Calculated properties

With Boltzmann equation in r²SCAN, with Sr's mass set to 40.1, we obtain for Sr3Zn3Sb4 in I-43d (temperature: 300, mass of: Sr, mass: 40.1) a mean relative phonon linewidth at 300 K (BTE, r2SCAN, one element's mass changed) of 2.51 %.

With r2SCAN, we obtain for MgCrIrS₄ in Imma, #74 a calculated density of 5.04 g cm⁻³, an energy above the convex hull of competing phases of 31 meV per atom and a cohesive energy per atom of 4.46 eV per atom.

With rev-vdW-DF2, we obtain for CsAu₃ in P6̄2m, #189 a calculated density of 9.43 g cm⁻³, an energy above the convex hull of competing phases of 35 meV per atom and a density of states at the Fermi level of 0.31 per eV per atom.

Calculations on SrZn₂Sb₂ in Pnma, #62 with r²SCAN+rVV10 yield a computed band gap of 0.4 eV. Measurements on SrZn2Sb2 (P-3m1) find a band gap of 0.27 eV (polycrystal, thermal gap from the Seebeck maximum).

With r²SCAN+U, quasi-harmonic to first order, we obtain for TaMo₂B₃O₁₂ in I4₁/amd, #141 an α_V/3 (300 K, r2SCAN+U) of 3.0 ×10⁻⁶ K⁻¹, a r²SCAN+U average coefficient of linear thermal expansion between 300 and 1000 K of 4.5 ×10⁻⁶ K⁻¹, an average Grüneisen parameter at 300 K (r2SCAN+U) of 0.83 and a thermal pressure coefficient (∂P/∂T)_V at 300 K (r2SCAN+U) of 2.28 MPa/K.

Calculations on Zr4O5N2 in Fmm2 with r2SCAN yield a mean atomic volume of 12 A^3/atom.

Calculations on ScIn₃S₆ in R3, #146 with r2SCAN yield a calculated density of 4.38 g cm⁻³, an energy above the convex hull of competing phases of 38 meV per atom and a cohesive energy per atom of 3.98 eV per atom.

Calculations on ZnAlON in Pca2₁, #29 with HSE06 yield a phonon thermal conductivity along a at 300 K from the BTE with HSE06 force constants of 28.82 W m-1 K-1, a κ_ph,b (300 K, HSE06 BTE) of 24.59 W m-1 K-1, a κ_L,c (300 K, BTE, HSE06) of 32.31 W m-1 K-1, a phonon mean free path at 50% cumulative lattice thermal conductivity at 300 K (BTE, HSE06) of 313.2 nm, an isotopically pure mean κ_L at 300 K (HSE06, BTE) of 29.73 W m-1 K-1 and a proportion of heat-carrying phonon scattering due to 4-phonon interactions at 300 K (Peierls-Boltzmann equation, HSE06 hybrid functional) of 4.7 %.

Calculations on orthorhombic zinc germanium dinitride in Pna2₁, #33 with G0W0 with spin-orbit coupling yield a computed band gap of 3.4 eV. In experiments on it, the band gap is 3.3 eV (orthorhombic, direct).

Calculations on GdCuO₂ in R3̄m, #166 (temperature: 300, mass of: Cu, mass: 197.0) with Boltzmann equation in PET-OMat, on a structure that the potential relaxed and DFT didn't, with Cu's mass set to 197 yield an average phonon linewidth-to-frequency ratio at 300 K from the Boltzmann transport equation using a machine-learned potential with the mass of one element altered of 2.33 %, a relative coherence contribution to the lattice thermal conductivity at 300 K (BTE, machine-learned potential, mass of one element modified) of 1.04 %, a relative contribution of four-phonon processes to the scattering of heat-carrying modes at 300 K, from the Boltzmann transport equation with a machine-learned potential and one element's atomic mass modified of 22.4 % and a mean free path Λ_50 at which the normalized cumulative κ_lat reaches 0.5 (BTE with an ML potential, one element's mass modified, T = 300 K) of 68.4 nm.

Calculations on cristobalite-type boron orthophosphate in I4̄, #82 (temperature: 300, mass of: B, mass: 31.0) with Boltzmann equation in r²SCAN, with B's mass set to 31 yield a coherence fraction κ_C/(κ_P + κ_C) at 300 K from r2SCAN BTE calculations with one element's mass modified of 0.00 %, a relative weight of four-phonon processes in the scattering of heat-conducting phonons at 300 K after changing the mass of one atomic species (r2SCAN Boltzmann transport) of 9.0 %, a mean free path above which phonons carry half of the heat at 300 K (Boltzmann transport equation, r²SCAN, altered mass for one element) of 51.1 nm, a lattice thermal conductivity along the a axis at 300 K from the Boltzmann transport equation in r2SCAN with the atomic mass of one element changed of 55.58 W m-1 K-1, a b-direction κ_ph at 300 K from the Peierls–Boltzmann equation at the r²SCAN level, with one element assigned a different atomic mass of 55.58 W m-1 K-1 and a phonon thermal conductivity in the c direction at 300 K from the BTE with r2SCAN force constants and one element assigned a different mass of 45.36 W m-1 K-1.

With r2SCAN, we obtain for TaWCN in Pmm2, #25 a calculated density of 15.30 g cm⁻³, an energy above the convex hull of competing phases of 38 meV per atom, a cohesive energy per atom of 7.81 eV per atom and a density of states at the Fermi level of 0.08 per eV per atom.

Calculations on Y2Sc2Te2Se3S2 in P-1 (temperature: 600, bands: hse06, carriers: holes, doping: 19) with phonons at Γ and the response to a field (r²SCAN) yield an AMSET input static dielectric constant ε_0 of 44.2 and an effective polar phonon energy of 31 meV.

With r²SCAN+rVV10, harmonic, we obtain for CuMg₂ScTe₄ in I4̄2m, #121 (element: Cu) a softest optical mode frequency at the Γ point (r2SCAN, negative for an unstable mode) of 52 cm^-1, a highest Γ-point phonon frequency without LO-TO splitting (r2SCAN) of 269 cm^-1, a lowest cell-doubling phonon frequency (r2SCAN, negative if imaginary) of 31 cm^-1, a softest unstable phonon frequency calculated with the r2SCAN functional (negative, or 0 if there is none) of 0 cm^-1, a maximum phonon frequency (r2SCAN) of 292 cm^-1 and a phonon DOS centroid (r2SCAN) of 144 cm^-1.

Calculations on RbHg3Cd3GeAs3S12 in R3 with r2SCAN yield a calculated density of 4.70 g cm⁻³, an energy above the convex hull of competing phases of 42 meV per atom and a cohesive energy per atom of 2.78 eV per atom.

Calculations on NaCa₂Ga₂N₂F in Cmcm, #63 with r2SCAN yield a mean atomic volume of 15 A^3/atom.

Calculations on FeNiSb₆ in Pn3̄, #201 (temperature: 300, grain: 50) with Boltzmann equation in PET-MAD, on a structure that the potential relaxed and DFT didn't yield an average κ_L at 300 K (MLIP, BTE) of 6.80 W m-1 K-1, a phonon thermal conductivity in the direction of highest conductivity at 300 K from Boltzmann transport calculations with an ML potential of 6.80 W m-1 K-1, a smallest principal value of the MLIP-based BTE lattice thermal conductivity tensor at 300 K of 6.80 W m-1 K-1, a ratio of maximum to minimum directional lattice thermal conductivity at 300 K from the Boltzmann transport equation with a machine learning interatomic potential of 1.00, a Tr(κ_L)/3 of the isotope-pure crystal at 300 K from the phonon Boltzmann equation with an ML interatomic potential of 6.85 W m-1 K-1 and an average fractional linewidth Γ/ω at T = 300 K from the phonon BTE with an ML potential of 0.52 %. In experiments on Fe0.5Ni0.5Sb3 (alloy, skutterudite, Im-3), the thermal conductivity is 3 W/(m K) (lattice part, approximate).

With r²SCAN, for one domain at 0 K, we obtain for Hf₃GeO₈ in P4̄3m, #215 a magnitude of the longitudinal piezoelectric coefficient d_33 along c of 0.0 pC/N.

Calculations on CsHgScTeSe₂ in Cmcm, #63 with HSEsol yield a mean atomic volume of 31 A^3/atom.

With r2SCAN, we obtain for BiTeF in P4/nmm, #129 a total magnetic moment per atom of 0.0 Bohr magnetons per atom.

With AMSET without the carriers' screening of phonons (r²SCAN's bands fitted to HSE06's, with spin-orbit coupling), we obtain for wurtzite gallium(III) antimonide (temperature: 900, bands: hse06, carriers: electrons, doping: 19) a relative contribution of polar optical phonons to electron scattering in the pure crystal at 900 K of 60 %, an electron POP scattering rate at 900 K (undoped crystal) of 10.9 per ps, an AMSET n-type conductivity at 900 K for n = 10¹⁹ cm⁻³ of 640 S/cm and a Seebeck coefficient calculated with AMSET at 900 K and an electron concentration of 10¹⁹ cm⁻³ of -263 uV/K.

With r²SCAN, intrinsic part, bands filled at 300 K, we obtain for PaNi₂Ge₂ in I4/mmm, #139 a r2SCAN SHC of 143 ħ/e S/cm and a σ_SH (r2SCAN, spin ∥ spin current) of 64 ħ/e S/cm.

Calculations on Zr10Al9C16 in P63/mmc with r2SCAN yield a total magnetic moment per atom of 0.0 Bohr magnetons per atom.

With r2SCAN, we obtain for sulvanite-type copper vanadium telluride in P4̄3m, #215 (temperature: 300) a LTC in the direction of easiest heat flow at 300 K from the phonon Boltzmann equation at the r2SCAN level of 6.39 W m-1 K-1, a lattice contribution to the thermal conductivity at 300 K (directional average, single isotope per element, r2SCAN + BTE) of 6.53 W m-1 K-1, a four-phonon scattering fraction for heat-carrying modes at 300 K from the Boltzmann transport equation with r2SCAN of 12.2 %, a mean free path above which phonons carry half of the heat at 300 K (Boltzmann transport, r²SCAN) of 98.7 nm, a κ_L along a at 300 K (BTE, r2SCAN) of 6.39 W m-1 K-1 and a lattice thermal cond. κ_latt ∥ b (T = 300 K, r2SCAN, Boltzmann eq.) of 6.39 W m-1 K-1.

Calculations on FeRh₁₅O₂₄ in R3, #146 with r²SCAN+U yield a calculated density of 7.79 g cm⁻³ and an energy above the convex hull of competing phases of 12 meV per atom.

Calculations on RbTl2LaSeS2 in P21/m with r²SCAN+rVV10 yield a total magnetic moment per atom of 0.0 Bohr magnetons per atom.

With r²SCAN+DMFT at 600 K with J = 1.4 eV and a fixed double counting, paramagnetic, with an assumed rate for phonons, we obtain for Hf₂Co₃Ni in R3̄m, #166 (j: 1.4, double counting: fixed, bands: r2scan, kelvin: 600) (remark: with mostly assumed scattering) a ρ (paramagnetic, DMFT, T = 600 K) of 58 uOhm cm and a thermopower S (DMFT, PM phase, 600 K) of -21 uV/K.

With r2SCAN, we obtain for Zn₂SnSi₂As₂Se in P4̄m2, #115 a formation energy per atom of -0.2 eV per atom.

Calculations on LaGaTeO₆ in P312, #149 (temperature: 300) with HSE06 yield a κ_L,c (300 K, BTE, HSE06) of 6.57 W m-1 K-1.

Calculations on Ta₁₀Ga₅GeC₂ in Amm2, #38 with r2SCAN yield a total magnetic moment per atom of 0.0 Bohr magnetons per atom.

With GW (G0W0@r²SCAN), we obtain for beryllium silicon nitride (BeSiN₂) in P4̄m2, #115 (start: r²SCAN) a computed band gap of 5.6 eV.

With r²SCAN, harmonic, we obtain for KBiF₄ in Pnma, #62 (element: F) a softest optical mode frequency at the Γ point (r2SCAN, negative for an unstable mode) of 7 cm^-1, a highest Γ-point phonon frequency without LO-TO splitting (r2SCAN) of 412 cm^-1, a lowest cell-doubling phonon frequency (r2SCAN, negative if imaginary) of 6 cm^-1, a softest unstable phonon frequency calculated with the r2SCAN functional (negative, or 0 if there is none) of 0 cm^-1, a maximum phonon frequency (r2SCAN) of 424 cm^-1 and a phonon DOS centroid (r2SCAN) of 200 cm^-1.